{"compound": "rhombohedral MgHg3S3Se", "space_group": "R3m", "method": "HISS+SOC", "calculated smallest direct gap [eV]": 0.700}
{"compound": "trigonal BaBi2O6", "space_group": "P-31m", "method": "N12-SX", "calculated smallest direct gap [eV]": 3.000, "measured": "optical gap 2.6 eV (diffuse reflectance)"}
{"compound": "monoclinic ScNbO4(110) surface", "space_group": "C2/m", "system": "film 3.7 angstroms in thickness", "method": "HSE06", "calculated smallest direct gap [eV]": 5.717, "measured": "bulk ScNbO4 (monoclinic wolframite-type, P2/c): band gap 4.8 eV (powder, UV-vis diffuse reflectance)"}
{"compound": "Ag2HgI4", "space_group": "I-42m", "system": "(101) surface, 22.6 Å film", "method": "LDA", "calculated smallest direct gap [eV]": 1.296, "measured": "Ag2HgI4 (I-4): band gap 2.45 eV (nanostructure, diffuse reflectance)"}
{"compound": "orthorhombic P2S3", "space_group": "Pmn21", "system": "2D sheet, number of layers: 4", "method": "r2SCAN+D3(BJ)", "calculated smallest direct gap [eV]": 2.597}
{"compound": "rhombohedral AgTlO2", "space_group": "R-3m", "method": "HSE06", "remark": "doubtful", "calculated smallest direct gap [eV]": 0.739}
{"compound": "CsBr", "system": "slab model of the (10-10) surface, thickness: approx. 13 Å", "method": "HSEsol", "calculated smallest direct gap [eV]": 4.831}
{"compound": "tetragonal MgGa2SiN4", "space_group": "I-42m", "method": "HSE06", "calculated smallest direct gap [eV]": 4.376}
{"compound": "tetragonal Rb4OBr2(100) surface", "space_group": "I4/mmm", "system": "film 10.8 angstroms in thickness", "method": "HSE03", "calculated smallest direct gap [eV]": 1.551}
{"compound": "Ag5F4Br", "space_group": "I4/m", "system": "(100) surface, 3.9 Å film", "method": "r²SCAN", "calculated smallest direct gap [eV]": 1.577}
{"compound": "orthorhombic Sb2Se3", "method": "r2SCAN+D4", "calculated smallest direct gap [eV]": 1.028, "measured": "smallest direct gap 1.17 eV (orthorhombic, 298 K)"}
{"compound": "beta-AgGaO2(100) surface", "system": "film 5.5 angstroms in thickness", "method": "r²SCAN", "calculated smallest direct gap [eV]": 1.071, "measured": "bulk AgGaO2 (β, cristobalite structure, Pna21): band gap 2.18 eV"}
{"compound": "orthorhombic ordered Si0.5Ge0.25Sn0.25(100) surface", "space_group": "Ama2", "system": "hydrogen-terminated film, 12.1 Å thick", "method": "HSE06", "calculated smallest direct gap [eV]": 1.254}
{"compound": "Ga5PSb4", "space_group": "Imm2", "system": "(100) surface, 4.2 Å film", "method": "LDA", "calculated smallest direct gap [eV]": 1.344}
{"compound": "monoclinic TaMo3ReS10", "space_group": "Cm", "system": "2D sheet, 1L", "method": "r2SCAN+D3(BJ)", "calculated smallest direct gap [eV]": 0.921}
{"compound": "orthorhombic MoSSe", "space_group": "Pmma", "system": "2D sheet, number of layers: 2", "method": "r2SCAN+D3(BJ)", "calculated smallest direct gap [eV]": 1.562}